Calculated properties

## AsTeBr (R3m, rhombohedral)
HSE06+D3 results
total magnetic moment per atom: 0.00 Bohr magnetons per atom

## Ga₄As₃P (P4̄3m, cubic)
HSE results
total magnetic moment per atom: 0.00 Bohr magnetons per atom

## Zr₃Zn (P4/mmm, tetragonal)
GGA-PBEsol results
E_form: -0.13 eV per atom

## RuRh₃Al₄ (2 1 1) (Im3̄m, cubic)
r²SCAN results
work function Φ: 4.53 eV

## TlYO₃ (P6₃cm, hexagonal)
HSE results
calculated electronic band gap: 2.28 eV

## TiAu3 (Pmmn)
GGA-PBEsol results
volume: 16.5 Å³ per atom

## La6Co2Ga (Immm)
r²SCAN results
volume: 28.2 Å³ per atom

## LiLuTi₂O₆ (R3, rhombohedral)
r²SCAN results
E_form: -3.34 eV per atom

## Co₃BeSi₄ (C2/m, monoclinic)
anisotropic Eliashberg theory in PBEsol results
critical temperature within the anisotropic Migdal–Eliashberg formalism: 1.4 K

## Cs₂AgGaBr₄Cl₂ (1 1 4) (I4/mmm, tetragonal)
r2SCAN+rVV10 results
remark: perhaps lowered by a distortion
surface energy per unit area: 0.25 J/m2

## RbBa3O2 (P21/m)
r²SCAN results
volume: 53.8 Å³ per atom

## Lu₂Sc₄SiS₅ (Cm, monoclinic)
r2SCAN, from the optical spectrum results
Drude plasma frequency: 4.66 eV

## ZnGaAlGeN₄ (Pc, monoclinic)
Boltzmann transport with scattering in proportion to the density of states (r2SCAN's bands fitted to HSE06's, with spin-orbit coupling) results
thermoelectric power for 10²¹ holes/cm³ at 600 K assuming a relaxation time inversely proportional to the density of states: 94 μV/K

## Zn₂SiS₂ (112̄0) (R3m, rhombohedral)
r²SCAN results
ionization potential (IP): 5.29 eV

## Ru₂TiGe (P4/mmm, tetragonal)
r2SCAN+rVV10 results
remark: without scattering by electrons; metallic, and in good metals electrons carry most of the heat; the lattice part leaves out scattering by electrons, so may be too high
r2SCAN phonon thermal conductivity in the a direction at room temperature from Boltzmann transport theory: 19.28 W/m-K
κ_ph(300 K) parallel to b from the Peierls–Boltzmann equation at the r²SCAN level: 19.28 W/m-K
lattice contribution to the c-axis thermal conductivity at room temperature from Boltzmann transport theory at the r2SCAN level: 13.96 W/m-K
isotopically pure average lattice thermal conductivity at room temperature (r2SCAN, BTE): 20.44 W/m-K
maximum directional lattice thermal conductivity at room temperature from the Boltzmann transport equation with r2SCAN: 19.28 W/m-K
experimental value: Ru2TiGe (Fm-3m): thermal conductivity = 11.2 W/(m K) (polycrystal, 300 K, less the electrons' part, PPMS thermal transport)

## Lu₂HfO₅ (Cmcm, orthorhombic)
HSE results
calculated direct band gap: 5.84 eV
calculated band gap with SOC: 5.69 eV

## TaWSi4 (P4/mmm), (101) surface
r2SCAN+rVV10 results
work function Φ: 5.10 eV

## Al₄O₃(AsO₄)₂ (P1̄, triclinic), temperature: 300
r2SCAN+D4 results
lattice contribution to the c-axis thermal conductivity at room temperature from Boltzmann transport theory at the r2SCAN level: 2.66 W/m-K

## Sc₂PdSi₃ (Pmmn, orthorhombic)
r²SCAN results
total magnetic moment per atom: 0.00 Bohr magnetons per atom

## Zn₄In₅RhV₂O₁₈ (C2/m, monoclinic)
HSE results
total magnetic moment per atom: 0.00 Bohr magnetons per atom

## LaZnON (R3m, rhombohedral)
HSE results
volume: 19.0 Å³ per atom

## zircon-type YAsO₄ (I4₁/amd, tetragonal)
G₀W₀@r2SCAN, before the exciton results
one-shot GW bandgap before subtracting the exciton binding energy: 7.19 eV

## CsNaSnF₆ (Pbcn, orthorhombic)
r2SCAN, harmonic results
RMS displacement of Sn along one axis at 298 K (r2SCAN): 0.111 Å

## CuPdO₂ (Pmmm, orthorhombic), temperature: 300
HSE results
remark: without scattering by spins
lattice contribution to the thermal conductivity at room temperature, maximum over all directions (Boltzmann transport, HSE06): 106.62 W/m-K
directionally averaged lattice thermal conductivity κ_L of the isotopically pure crystal at room temperature from the HSE06 phonon BTE: 76.86 W/m-K
a-axis lattice thermal conductivity at room temperature (BTE, HSE06): 58.13 W/m-K
lattice contribution to the thermal conductivity along b at room temperature (Boltzmann transport, HSE06 hybrid functional): 106.62 W/m-K
κ_L along c at room temperature (HSE06, phonon BTE): 48.26 W/m-K

## Fe2RuTe6 (P-31m)
r²SCAN results
calculated electronic band gap: 0.46 eV

## Sr₃Cr₂Si₃O₁₂ (Ia3̄d, cubic)
r2SCAN+U results
shear modulus μ: 91 GPa
tensile modulus: 227 GPa

## KCuFe2O4 (P-6m2)
r2SCAN+U results
E_form: -1.47 eV per atom

## Tl₆TeO₁₂ (R3̄, rhombohedral)
r2SCANh results
volume: 13.4 Å³ per atom
experimental value: volume = 13.32 Å³/atom (diffraction)

## ZnGa₂GeP₄ (I4̄, tetragonal), start: r²SCAN
GW (G₀W₀@r2SCAN) results
calculated electronic band gap: 1.79 eV

## Cs₂Hg₂ZnSnSb₄ (C222, orthorhombic), start: r²SCAN
GW (G₀W₀@r2SCAN) results
calculated electronic band gap: 0.83 eV

## LiIn₂GaF₆ (Fm3̄m, cubic)
r²SCAN results
calculated electronic band gap: 3.20 eV

## Rb₂AlOHF₅ (P2, monoclinic)
r2SCAN+rVV10 results
volume: 14.5 Å³ per atom